With r2SCAN, we obtain for C15 Laves phase TaV$_2$ a density of states within about 0.2 eV of the Fermi level of 1.314 states/eV per atom.
Calculations on tetragonal KYTiTaO$_6$ (P4mm, #99) with PBE+D3(BJ) yield a volume of 12.4 Å³/atom.
Experiment gives SiC (R3m) a = 3.08, c = 52.89 Å (21R). Experiment gives SiC (6H, P63mc) a density of 3.22 g/cm³ (ceramic, 298 K, hot-pressed SiC-N grade, minor sintering additives, about 0.6 wt% O). With PBEsol, we obtain for 24R-SiC (R3m) a lattice constant a of 3.081 Å, a lattice constant c of 60.44 Å, a density of 3.216 g/cm³, a mean distance to the nearest neighbour of 1.887 Å and a shortest distance from Si to another atom of 1.886 Å.
With PET-OMat-S (machine-learned potential), we obtain for trigonal YbMg$_2$Sb$_2$ (P$\bar{3}$m1, #164) (remark: doubtful: it relaxed to a cell whose proportions differ from the given one's by over 8%) an elastic constant C44 of 29.00 GPa, a Poisson's ratio (Hill average) of 0.344, a longitudinal speed of sound in a polycrystal of 3.618 km/s, a transverse speed of sound in a polycrystal of 1.764 km/s and an elastic Debye temperature of 196.9 K.
With SevenNet-0 (machine-learned potential), we obtain for Gd2CuS4 (I4/mmm) an energy of formation of -1.36 eV/atom.
Calculations on trigonal Co$_3$ZnSi$_5$ (P3m1, #156) (ε$_{biax}$ = +2.4% in the (0001) plane) with GFN1-xTB (tight binding) yield an energy relative to the unstrained cell of 11.07 meV/atom and a mean in-plane stress, positive in tension of 4.783 GPa.
Calculations on orthorhombic Co$_2$Pt$_3$PdNi$_2$ (Pmm2, #25) (ε$_{biax}$ = -2% in the (100) plane) with PBE yield a lattice constant a of 3.835 Å, a lattice constant b of 3.744 Å, a lattice constant c of 7.353 Å, a density of 14.58 g/cm³, a mean distance to the nearest neighbour of 2.581 Å and a shortest distance from Pd to its first shell of neighbours of 2.611 Å.
Calculations on cubic Sr$_3$PCl$_3$ (Pm$\bar{3}$m, #221) (same cell size and shape as Ca$_3$PCl$_3$) with PBEsol yield a mean distance to the nearest neighbour of 2.813 Å and a mean distance from the Sr site to its 6 nearest neighbours of 2.813 Å.
As measured, CsBr (Pm-3m) at ambient pressure has a melting point of 636 °C (approximate). Calculations on B2 caesium bromide (under 3 GPa) with r2SCAN yield a hole mass (harmonic mean over directions) of 0.986 m_e and a melting point of 1742 K.
With LDA, we obtain for MgCdZn2O4 (Pm) (remark: doubtful: it includes the strain energy of another functional's geometry) an energy of formation of -1.82 eV/atom.
With PBE, we obtain for rhombohedral SnPbSi$_6$ (R3m, #160) (ε$_{biax}$ = -1% in the (0001) plane) a volume of 23.9 Å³/atom.
Calculations on orthorhombic In$_2$GaN$_2$As (Imm2, #44) with r2SCAN yield a lowest optical phonon at the zone centre (negative if imaginary) of 92.67 cm⁻¹.
Calculations on hexagonal FeHI (P6$_3$/mmc, #194) with PBE (remark: not the ground state; doubtful) yield a largest spin moment on one atom of 2.733 μB.
Calculations on orthorhombic ScBa$_2$TaO$_6$ (Pmm2, #25) with PBEsol (remark: doubtful) yield a hole mass (harmonic mean over directions) of 1.635 m_e.
With r2SCAN+D3(BJ), we obtain for monoclinic NbTi$_3$Si$_2$Ge$_2$ (Pm, #6) (+3% equibiaxial strain in (001), other strain components zero) (remark: doubtful: it includes the strain energy of another functional's geometry) an energy relative to the unstrained cell of 46.75 meV/atom.
Experimentally, BN (phase not stated) has a band gap of 6.4 eV (300 K, indirect). Calculations on w-boron nitride with GW (G0W0 from PBE) yield a calculated band gap of 6.75 eV.
With PBEsol, we obtain for SnGe5Se6 (Pm) (+0.5% biaxial strain in the (001) plane) an energy relative to the unstrained cell of 0.480 meV/atom and a mean in-plane stress, positive in tension of 0.652 GPa.
Calculations on trigonal CdHgSeTe (P3m1, #156) with r2SCAN (remark: doubtful: it includes the strain energy of another functional's geometry) yield an energy of formation of -0.39 eV/atom.
With PBE, we obtain for orthorhombic Cd$_2$ZnSeTe$_2$ (Imm2, #44) (ε$_{biax}$ = +1% in the (100) plane) a volume of 32.2 Å³/atom.
Calculations on monoclinic SnSi$_2$O$_6$ (C2, #5) (ε$_{biax}$ = +1.5% in the (001) plane) with GW (G0W0 from PBE) yield a calculated smallest direct gap of 6.341 eV.
Calculations on tetragonal ordered Mg$_{0.5}$Cd$_{0.5}$O (P4/mmm, #123) with PBEsol yield an elastic constant C33 of 241.1 GPa, an elastic constant C44 of 72.56 GPa, a Poisson's ratio (Hill average) of 0.298, a longitudinal speed of sound in a polycrystal of 6.365 km/s, a transverse speed of sound in a polycrystal of 3.417 km/s and an elastic Debye temperature of 502.0 K.
Calculations on monoclinic YSc$_2$AlN$_4$ (Cm, #8) (Cm site ordering, fraction of unlike pairs = 46%) with PET-OMAD-S (machine-learned potential) yield an energy relative to the Cm order with 54% unlike pairs of 24.46 meV/atom.
As measured, unstrained WO3 (P21/c) has a volume of 13.24 Å³/atom (diffraction). Calculations on cubic tungstia (ε$_{biax}$ = +2% in the (110) plane) with PBE yield a volume of 14.4 Å³/atom.
Measurements on unstrained AgCuS (room-temperature orthorhombic (beta), Cmc21) find a band gap of 0.9 eV (optical diffuse reflectance). With PBE, we obtain for AgCuS (Cmcm) (-1.5% biaxial strain in the (001) plane) a calculated smallest direct gap of 0.248 eV.
With r2SCAN, we obtain for rhombohedral ZrV$_3$C$_4$ (R$\bar{3}$m, #166) a density of states within about 0.2 eV of the Fermi level of 0.484 states/eV per atom.
Calculations on Y2InGaS6 (P-6m2) (at 3 GPa) with r2SCAN yield a volume of 22.9 Å³/atom.
Calculations on a sheet of Ga$_2$Ge$_2$S$_5$ with PBE yield a work function of 5.38 eV.
As measured, unstrained Ca2SiO4 (Pnma) has a volume of 13.72 Å³/atom (diffraction). With PET-MAD-S 1.6 (machine-learned potential), we obtain for gamma-calcium orthosilicate (ε$_{biax}$ = +1.2% in the (010) plane) a volume of 13.9 Å³/atom.
With LDA, we obtain for CsCl-type ruthenium monosilicide (Pm$\bar{3}$m, #221) a shear modulus (Hill average) of 122.1 GPa, a Young's modulus (Hill average) of 321.1 GPa and an energy relative to the P213 structure of -8.11 meV/atom.
With PBE, we obtain for Ta$_4$AlC$_3$ MAX phase a density of states within about 0.4 eV of the Fermi level of 0.299 states/eV per atom.
Experiment gives unstrained AgO4I (I41/a) a volume of 14.51 Å³/atom (diffraction). With vdW-DF, we obtain for tetragonal AgO$_4$I (I$\bar{4}$2m, #121) (ε$_{biax}$ = +2% in the (001) plane) a volume of 17.9 Å³/atom.
Calculations on monoclinic Pt$_7$NiGe$_3$Si$_5$ (Pm, #6) (ε$_{biax}$ = +2.4% in the (001) plane) with PBE yield a density of states within about 0.4 eV of the Fermi level of 0.270 states/eV per atom.